DFT results

Calculations on a N atom occupying an O lattice site (next to 1 W) in tungsten trioxide in P-42_1m (8.33% N doping) with DFT-HSE06 yield a computed widest gap near the Fermi level of 0.946 eV, a computed gap between filled and empty levels of 0.946 eV, a net spin moment of the cell of 1 μB and a largest spin moment on one atom of 0.550 μB. When undoped WO3 (phase not stated) is measured, the band gap is 2.8 eV (orthorhombic).
Calculations on BiSbSe3 in R3m with PBE+D3(BJ) yield a volume of 27.2 Å³ per atom.
Calculations on the (100) surface of Ga4AlAs5 in I-4 (13.6 Å slab) with PET-MAD-S 1.6+D3(BJ) (machine-learned potential) yield a surface energy of 1.31 J/m².
With SevenNet-l3i5+D3(BJ) (machine-learned potential), we obtain for Mg3ZnCd2S3Se3 in P31m a transverse speed of sound in a polycrystal of 1.963 km/s and an elastic Debye temperature of 227.2 K.
Calculations on a P atom occupying a S lattice site (next to 1 Cd and 3 Mg) in MgCdS2 in P3m1 (1 in every 18 substituted) with DFT-PBEsol yield a substitution energy of 3.32 eV.
Calculations on a Gd atom occupying a La lattice site in LaMnSi2 in Cmcm (biaxial ε∥ = -1% on (010), doping level 1/8) with SevenNet-0 (machine-learned potential) yield a substitution energy of -0.11 eV.
Calculations on a P atom occupying a C lattice site (next to 1 Hf and 3 Si) in HfSiC2 in R3m (1 in every 14 substituted) with SevenNet-l3i5 (machine-learned potential) yield a substitution energy of -1.97 eV.
With MACE-MPA-0+D3(BJ) (machine-learned potential), we obtain for a neutral O vacancy (next to 2 Nb) in La3NbO7 in Cmcm (44-atom cell, from the pure elements) a defect formation energy of 5.73 eV.
With DFT-PBE, we obtain for beta-molybdenum digermanide a volume of 15.3 Å³ per atom. Experimentally, MoGe2 (Pnma) has a volume of 15.65 Å³/atom (diffraction).
Calculations on smithsonite (zinc carbonate) with DFT-PBEsol yield a mean electronic relative permittivity of 3.486, a long-wavelength refractive index (mean over directions) of 1.867 and a birefringence (extraordinary less ordinary index) of -0.255. Experiment gives it a refractive index of 1.7 and a size of the birefringence of 0.225 (smithsonite, at 589 nm, uniaxial negative).
With r2SCAN+D3(BJ)-ATM, we obtain for YScTa2O8 in P2 a volume of 12.1 Å³ per atom.
With DFT-PBE, we obtain for gamma-molybdenum monocarbide a volume of 10.4 Å³ per atom.